Calculated properties

HSE06@PBE gives trigonal In3AlGa2P6 in P31m (+2% (0001) biaxial strain, out-of-plane dimension fixed) a calculated min. direct gap of 1.528 eV.
HSE06@PBE predicts that wurtzite AlSb (shear strain of +4.5% between the [11-20] and [0001] directions) has a calculated min. direct gap of 1.429 eV. Experiment gives unstrained AlSb (cubic) a smallest direct gap of 2.3 eV (4.2 K, at the Γ point).
DFT-PBE gives Li3TaO4 in Pmn21 (+0.5% uniaxial strain along [001]) a calculated min. direct gap of 5.617 eV. In the lab, unstrained Li3TaO4 (alloy, Fm-3m) shows a smallest direct gap of 4.95 eV (diffuse reflectance).
DFT (r2SCAN) gives tetragonal Pb2ZrTiO6 in I4/m a calculated min. direct gap of 2.639 eV.